Calculated properties

PBEsol+DMFT predicts that Ru2Si (Fm-3m) has a maximum long-time d-shell magnetic moment in the paramagnetic phase of 0.186 μB, an instantaneous d-shell moment (maximum over sites) of 1.509 μB and a quasiparticle mass enhancement factor m*/m_b of 1.263.
GGA-PBEsol predicts that Al2 As3 Ga2 P1 (Fmm2, no. 42) (+1.5% biaxial strain parallel to (001), zero out-of-plane strain) (remark: doubtful) has a low-frequency dielectric constant of 13.5.
r2SCAN+rVV10 predicts that SrPbO2 (Pmc21) has a hole eff. mass (directional harmonic avg.) of 0.408 m0 and a highest phonon frequency at q = 0 for the cell used in the calculation of 378.0 1/cm.
SevenNet-l3i5 (machine-learned potential) gives Au6 Pd1 (P4/mmm, no. 123) (remark: without LO-TO splitting) a highest Γ-point phonon frequency of 143 1/cm.
r2SCAN meta-GGA predicts that Fe1 Nb1 Pd1 Pt1 (I-4m2, no. 119) has a N(E) within ~0.2 eV of E_F of 0.751 states/eV per atom, a mean Fermi velocity ⟨v_F⟩ of 2.752 10⁵ m/s, a spin polarization ratio near the Fermi energy of -55.67 % and a maximum local spin moment of 2.729 μB.
optB88-vdW gives Hf3TaN3 (R3m) (on the lattice of Hf3ZrN3) a N(E) within ~0.2 eV of E_F of 0.467 states/eV per atom.
AK13 predicts that LuNbO₄ (lutetium niobate) (P4/nbm, no. 125) (remark: doubtful) has a hole eff. mass (directional harmonic avg.) of 2.317 m0.
RS-DDH gives Ba2 I6 Rb1 Tl1 (R3, no. 146) a calculated energy band gap of 5.87 eV.
r2SCAN meta-GGA gives Cl6 K2 La1 Rb1 (R3, no. 146) (uniaxial [0001] strain of +4.5%, laterally clamped) a wavenumber of the lowest-lying optical phonon at the Brillouin zone centre (negative if imaginary) of 51.29 1/cm, a mean clamped-ion dielectric constant of 2.266, a n_∞ (orientational average) of 1.506 and an extraordinary minus ordinary refractive index of -0.001.
GGA-PBEsol gives ScGe₂ (scandium digermanide) (Cmcm, no. 63) (+2% biaxial strain parallel to (001), zero out-of-plane strain) a calculated energy band gap of 0.00 eV. As measured, unstrained ScGe2 (Cmcm) has a band gap of 0 eV (a metal, no gap).
rVV10 gives Sn2TiSe6 (C2/m) a cell volume per atom of 25.7 Å3/atom.
rVV10 predicts that Br5 Ca1 Cl1 Cr1 (P1, no. 1) has a cell volume per atom of 28.2 Å3/atom.
HSE06 hybrid DFT gives Au4 Ga1 Hf1 (Cmmm, no. 65) a calculated energy band gap of 0.00 eV.
GW (G0W0 from HSE06) gives S4 Se1 Te1 Zn6 (P3m1, no. 156) a calculated minimum direct band gap of 1.683 eV.
r2SCAN meta-GGA gives Bi1 Ir1 O6 Pb2 (R-3, no. 148) a wavenumber of the lowest-lying optical phonon at the Brillouin zone centre (negative if imaginary) of 77.22 1/cm.
GGA-PBEsol gives Al2 Ga2 N1 P3 (P3m1, no. 156) a compression modulus of 94 GPa.
AM05 gives Ba3 Mo1 O6 (C2/m, no. 12) a m_e* of 0.82 m0.
DFT-LDA predicts that Cl6 Rb2 S1 (Fm-3m, no. 225) (same cell size and shape as Rb₂SeCl₆) (remark: without LO-TO splitting) has a highest Γ-point phonon frequency of 356 1/cm.
BEEF-vdW gives Cu1 Sn2 Ti6 (P-62m, no. 189) a N(E) within ~0.2 eV of E_F of 1.154 states/eV per atom.
r2SCAN meta-GGA gives GeSi2 (P-3m1) (at 1 GPa) a length of lattice vector a of 3.882 Å, a c-axis lattice parameter of 9.498 Å, a mass density of 3.451 g/cm^3, an avg. NN distance r_NN of 2.361 Å, a shortest bond length from Ge to its first coordination sphere of 2.382 Å and a longest Ge–neighbour distance in the first coordination sphere of 2.396 Å.
HSE06 hybrid DFT predicts that Br1 Cl2 Na3 (P-3m1, no. 164) has a length of lattice vector a of 4.073 Å, a c-axis lattice parameter of 9.976 Å, a mass density of 2.547 g/cm^3 and an avg. NN distance r_NN of 2.864 Å.
GGA-PBEsol gives Al1 Na1 S1 Se3 Zn2 (Cm, no. 8) a m_e* of 0.16 m0.
r2SCAN meta-GGA gives Cd1 Mg3 S2 Te3 Zn1 (Cm, no. 8) a shortest bond length from Te to its first coordination sphere of 2.657 Å and a longest Te–neighbour distance in the first coordination sphere of 2.830 Å.
PET-OMAD-S (machine-learned potential) predicts that Lu4 S4 Se1 Te1 (C2/m, no. 12) has a cell volume per atom of 26.5 Å3/atom.
GAM predicts that L12 CoPt₃ (remark: without LO-TO splitting) has a highest Γ-point phonon frequency of 199 1/cm.
GGA-PBEsol gives Ga2 Mg2 O5 (R3m, no. 160) a cell volume per atom of 11.0 Å3/atom.
r2SCAN meta-GGA predicts that Ag1 Al1 Mg2 S4 (I-42m, no. 121) has a mass density of 2.945 g/cm^3, an avg. NN distance r_NN of 2.345 Å, a length of lattice vector a of 5.718 Å, a c-axis lattice parameter of 10.75 Å and an avg. NN distance at the Mg site (4 neighbors) of 2.448 Å.
vdW-DF-cx gives MgTlO6I (P312) a cell volume per atom of 12.7 Å3/atom.
GGA-PBEsol gives Cl1 Li2 Na1 Se1 (I4mm, no. 107) a hole eff. mass (directional harmonic avg.) of 1.029 m0.
OFR2 predicts that WPt (Amm2) has a N(E) within ~0.2 eV of E_F of 0.567 states/eV per atom.
DFT-LDA predicts that Mo1 V1 (Cmmm, no. 65) has a N(E) within ~0.4 eV of E_F of 0.923 states/eV per atom.
MACE-MPA-0 (machine-learned potential) predicts that B4 N5 Sc1 (I-4m2, no. 119) has a cell volume per atom of 7.3 Å3/atom.